P4S3I2 (Pnma): calculated and measured properties

### Volume
| source | value | notes |
|---|---|---|
| r²SCAN+rVV10 | 27.97 Å³/atom | calculated |
| lab | 28.40 Å³/atom | diffraction |